formula	symmetry	case	theory	result	lab value
InFe3O6	No. 146	(0001)-plane biaxial strain: -1%	PBEsol	lattice constant a 5.084 Å; lattice constant c 13.97 Å; density 6.026 g/cm³; mean distance to the nearest neighbour 1.942 Å; shortest distance from O to its first shell of neighbours 1.920 Å; longest distance from O to its first shell of neighbours 2.255 Å	-
CdS	No. 194	uniaxial [11-20] strain of +2%	PBEsol	lattice constant a 3.805 Å; lattice constant c 6.350 Å; density 5.940 g/cm³; mean distance to the nearest neighbour 2.697 Å; shortest distance from S to its first shell of neighbours 2.697 Å; longest distance from S to its first shell of neighbours 2.737 Å	unstrained CdS (hexagonal, P63mc): density 4.8 g/cm³
LaAlGe	No. 109	uniaxial [110] strain of +1.5%	PBE	lattice constant a 4.408 Å; lattice constant c 14.82 Å; density 5.503 g/cm³; mean distance to the nearest neighbour 2.754 Å; shortest distance from Al to its first shell of neighbours 2.481 Å; longest distance from Al to its first shell of neighbours 2.521 Å	unstrained LaAlGe (LaPtSi-type tetragonal, I41md): a = 4.334, c = 14.81 Å (single crystal, 250 K, single-crystal x-ray diffraction)
Cu2Al3	No. 71	uniaxial [100] strain of +1.6%	PBEsol	lattice constant a 2.775 Å; lattice constant b 3.619 Å; lattice constant c 13.80 Å; density 4.985 g/cm³; mean distance to the nearest neighbour 2.633 Å; shortest distance from Al to its first shell of neighbours 2.623 Å	-